Calculated properties

With r²SCAN, we obtain for Ru3Pd2Ge2Si3 (Cmmm) (at 3 GPa) a unit-cell parameter a of 4.219 Å, a b lattice parameter of 21.30 Å, a c lattice constant of 2.963 Å, a D_calc of 9.295 g/cm³, a mean NN distance of 2.560 Å and a smallest first-neighbour distance of silicon of 2.556 Å.

With HSE, we obtain for cubic diamond (C) (-0.5% biaxial strain parallel to (001)) a calculated energy gap of 5.29 eV. In experiments on unstrained C (diamond, Fd-3m), the band gap is 5.5 eV.

With DFT-LDA, we obtain for rutile GeO2 (P42/mnm, #136) (P = 8 GPa) a unit-cell parameter a of 4.330 Å, a c lattice constant of 2.856 Å, a D_calc of 6.488 g/cm³, a mean NN distance of 1.862 Å, a smallest first-neighbour distance of oxygen of 1.862 Å and a largest O–ligand distance in the first coordination shell of 1.867 Å. Measurements on GeO2 (P42/mnm) at ambient pressure find a = 4.397, c = 2.862 Å (diffraction). Measurements on GeO2 (rutile, P42/mnm) at ambient pressure find a density of 6.2777 g/cm³ (298 K, X-ray density).

With PET-OMat-S (machine-learned potential), we obtain for IrNiGeSi (P21/m) a G_H of 66.97 GPa and an isotropic Young's modulus in the Voigt–Reuss–Hill (VRH) scheme of 177.1 GPa.

Calculations on ZrCrSb2 (P-3m1) with PW91 (remark: not the ground state) yield a cell volume per atom of 23.3 Å³ per atom.

With DFT-LDA, we obtain for CdMnTe2 (P-3m1) (-1% uniaxial strain along [0001]) a ⟨ε_⊥⟩ of 0.434 %.

Calculations on ordered Cd0.2Zn0.8Se (I-4m2, #119) (-2.4% biaxial strain parallel to (001)) with PET-MAD-S 1.6 (machine-learned potential) yield an E(ε) − E(0) of 6.458 meV per atom and a ⟨σ_∥⟩ (tension positive) of -1.854 GPa.

Calculations on ordered GeS0.5Se0.5 (P21/m, #11) ([100] axis strained by -2.4%, remaining dimensions unchanged) with PW91 yield an orientationally averaged effective hole mass (harmonic average) of 0.507 m0.

Calculations on ordered Cd0.5Hg0.5Se (Cm, #8) with r²SCANh yield a calculated energy gap of 0.58 eV.

With SCAN, we obtain for AlVC2 (P3m1, #156) a magnetization M of 0.04 μ_B/atom.

Calculations on IrPt2PdSi4 (Pm, #6) with MACE-MPA-0 (machine-learned potential) yield a bulk modulus of 187 GPa.

Calculations on ZrMo3N4 (P-3m1, #164) (+3.38% shear, axes [1-100] and [0001]) with r²SCAN+D3(BJ)-ATM yield a mean density of states in a window of roughly ±0.2 eV centred on E_F of 0.376 states/eV per atom.

Calculations on Ba2TiRuO6 (Fm-3m, #225) with SevenNet-0 (machine-learned potential) (remark: without LO-TO splitting) yield a highest Γ-point phonon frequency of 670 cm-1.

Calculations on NbVWS8 (Cm) (at 2 GPa) with r²SCAN+D3(BJ) yield a mean density of states in a window of roughly ±0.4 eV centred on E_F of 0.252 states/eV per atom.

Calculations on ordered Sn0.25Si0.75O2 (Immm, #71) (biaxially strained by -3% in the (001) plane, cell otherwise fixed) with GGA-PBE yield a mean NN distance of 1.773 Å, a smallest first-neighbour distance of oxygen of 1.719 Å and a largest O–ligand distance in the first coordination shell of 1.999 Å.

With PET-OMat-S (machine-learned potential), we obtain for Zr2WPtSi4 (Pm, #6) a lowest Γ-point phonon frequency excluding acoustic modes (imaginary reported as negative) of 89.60 cm-1.

Calculations on ordered AlTe0.5Se0.5 (R3m, #160) with PBE+D3 (remark: without LO-TO splitting) yield a highest Γ-point phonon frequency of 445 cm-1.

With GGA-PBE, we obtain for BiCuSeO (P4/nmm) (at 16 GPa) a lowest Γ-point phonon frequency excluding acoustic modes (imaginary reported as negative) of 71.58 cm-1.

With DFT-LDA, we obtain for CdI2-type MgI2 (P-3m1, #164) (-2% biaxial strain parallel to (0001)) an orientationally averaged effective hole mass (harmonic average) of 0.611 m0, an E(ε) − E(0) of 5.178 meV per atom and a ⟨σ_∥⟩ (tension positive) of -1.374 GPa.

Calculations on Hf5MoC4 (P-3m1, #164) (P = 8 GPa) with vdW-DF-cx yield a mean density of states in a window of roughly ±0.2 eV centred on E_F of 0.365 states/eV per atom.

With r²SCAN, we obtain for marcasite-type RuP2 (Pnnm) (remark: without LO-TO splitting) a highest Γ-point phonon frequency of 506 cm-1.

Calculations on monoclinic HfO2 (P21/c, #14) with GGA-PBE yield a structural energy difference relative to the Pca21 form of -28.09 meV per atom.

With Stillinger-Weber (force field), we obtain for Cd2HgS2Se (P3m1) a G_H of 31.69 GPa, an isotropic Young's modulus in the Voigt–Reuss–Hill (VRH) scheme of 80.83 GPa, a second-order elastic constant C11 of 106.2 GPa, a second-order elastic constant C12 of 39.12 GPa, a second-order elastic constant C13 of 35.20 GPa and a second-order elastic constant C33 of 108.0 GPa.

Calculations on ordered TiTa1.5Nb1.5C2 (P3m1, #156) (ε_[0001] = -0.5%, uniaxial) with optB88-vdW yield a mean density of states in a window of roughly ±0.4 eV centred on E_F of 0.578 states/eV per atom, an E(ε) − E(0) of 0.317 meV per atom and a tension-positive uniaxial stress of -1.858 GPa.

With GGA-PBEsol, we obtain for ordered Cs0.5K0.5 (Pm-3m, #221) (biaxially strained by -3% in the (001) plane, cell otherwise fixed) (remark: doubtful: the differences between the cells may be largely numerical noise or rounding; without LO-TO splitting) a highest Γ-point phonon frequency of 61 cm-1.

With r²SCAN, we obtain for SiGe (Cm) a cell volume per atom of 21.5 Å³ per atom.

With GGA-PBE, we obtain for CdMoCl6 (R-3m, #166) a magnetization M of 0.25 μ_B/atom.

Calculations on ordered Cd0.5Zn0.5Se (P3m1, #156) with HSE yield a calculated smallest valence-to-conduction band gap at the same k-point of 1.494 eV. As measured, Cd0.5Zn0.5Se (alloy, F-43m) has a band gap of 2.1 eV (experimental value quoted from Adachi's 2009 compilation).

Calculations on ordered Hf0.5Zr0.5NbN2 (P2/m, #10) (-0.8% biaxial strain parallel to (001)) with GGA-PBEsol yield a unit-cell parameter a of 5.394 Å, a b lattice parameter of 3.125 Å, a c lattice constant of 5.489 Å, a D_calc of 9.726 g/cm³, a mean NN distance of 2.210 Å and a smallest first-neighbour distance of hafnium of 2.202 Å.

With GGA-PBEsol, we obtain for Pb2CO3Br2 (P4/mbm) (at 5 GPa) an electron effective mass m* of 0.51 m0.

Calculations on Hg2SnF6 (P-31m, #162) with PBE+D3 yield an orientationally averaged effective hole mass (harmonic average) of 0.856 m0.

With GFN1-xTB (tight binding), we obtain for Bi2Se (P-3m1, #164) (remark: doubtful: it relaxed to a cell whose proportions differ from the given one's by over 8%) a cell volume per atom of 28.5 Å³ per atom.